Computed values

* K3VO4 in No. 36: HSE06 computed energy band gap 5.54 eV
* MnVF6 in No. 14: r2SCAN crystallographic density Dx 3.55 g/cm3, energy above the convex hull of competing phases 7 meV/atom, atomization energy per atom 4.72 eV per atom, total density of states (TDOS) at EF 0.32 per eV per atom
* NaMnF4 in C2/m, compare: structure: PBE volume per atom (PBE) 13.88 Å³ per atom, energy of formation calculated with the PBE functional -2.588 eV per atom, PBE maximum on-site magnetic moment 3.14 μ_B [expt.: NaMnF4 (P21/c): volume 12.78 Å³/atom (diffraction)]
* BPS4 in No. 23: r²SCAN+rVV10 net magnetization 0.00 Bohr magnetons per atom
* ZrCd2Tl in P4/mmm, (100) surface: r2SCAN specific surface energy 1.29 J/m2
* Be2PdS3 in No. 131: HSEsol V/N 15.4 Å³ per atom
* cubic Cs2NaFeCl6: r²SCAN+rVV10 net magnetization 0.00 Bohr magnetons per atom
* HfCu2Zn in No. 225: r2SCAN ΔEf -0.21 eV per atom
* Li2BeCl4 in No. 121: HSEsol computed energy band gap 7.38 eV
* LaHg2F7 in Immm: r2SCAN net magnetization 0.00 Bohr magnetons per atom
* NiVO3 in No. 148: r²SCAN+rVV10 (remark: the magnetic order is undecided) net magnetization 0.00 Bohr magnetons per atom
* Li3P2O2N3 in No. 36: r2SCAN V/N 9.5 Å³ per atom
* LiLaBi2 in No. 129: r²SCAN+rVV10 crystallographic density Dx 8.29 g/cm3, energy above the convex hull of competing phases -26 meV/atom, atomization energy per atom 3.64 eV per atom, total density of states (TDOS) at EF 0.32 per eV per atom
* CaMn2C2 in No. 139: r2SCAN V/N 12.4 Å³ per atom
* LaPdIn2 in Cmcm: PBE net magnetization 0.00 Bohr magnetons per atom
* AlTaO4 in No. 109: HSE06 computed energy band gap 4.35 eV
* Co2Si3 in No. 116: r2SCAN crystallographic density Dx 5.63 g/cm3, energy above the convex hull of competing phases 264 meV/atom, atomization energy per atom 4.86 eV per atom, total density of states (TDOS) at EF 0.50 per eV per atom
* Sr2CaBr6 in No. 60: DD-r²SCANH with spin-orbit coupling energy by which the lowest direct gap exceeds the band gap with the DD-r2SCANH functional 0.00 eV
* Na2Ho3F11 in No. 1: PBEsol crystallographic density Dx 5.76 g/cm3
* MnO in Pbca: r²SCAN+U maximum local magnetic moment 3.99 μ_B, magnetisation μ0M 0.00 T, magnetic energy difference ΔE = E_other − EFM (lowest-energy other order) -127.8 meV per magnetic atom [expt.: MnO (Fm-3m): ordered moment 5 μB (for Mn, neutron diffraction)]
* K4Na2Ir2O7 in No. 12: r2SCAN computed direct band gap 0.93 eV
* Cs2RuPbH6 in No. 225: r2SCAN crystallographic density Dx 6.18 g/cm3, atomization energy per atom 2.44 eV per atom
* MnCrF6 in No. 15: r²SCAN+U V/N 16.8 Å³ per atom
* AcSn2Br7 in No. 11: r²SCAN+rVV10 V/N 31.1 Å³ per atom